formula; space group; method; mean atomic volume [Å³ per atom]; lab value
TlPF6; R-3; r²SCAN+rVV10; 13.7; TlPF6 (Pa-3): volume = 15.64 Å³/atom (diffraction)